Compound  Symmetry  Case  Functional  Remark  Result  expt.
ScInN2  P3m1  -2% biaxial strain in the (0001) plane  PET-OMAD-S (machine-learned potential)  -  volume 14.5 Å³/atom  -
h-boron nitride  -  +2% biaxial strain in the (0001) plane  GLLB-SC  -  computed smallest direct gap 6.197 eV  BN (hexagonal layered, P63/mmc): smallest direct gap 6.36 eV (film, 300 K, photocurrent excitation spectroscopy)
NbMo2  I4/mmm  -  PET-OMAD-S (machine-learned potential)  -  bulk modulus 224 GPa  -
zinc blende aluminum monophosphide  -  -1% biaxial strain in the (110) plane  PBEsol  without LO-TO splitting  highest zone-center phonon 444 cm-1  unstrained AlP (zincblende, F-43m): zone-centre TO phonon 54.5 meV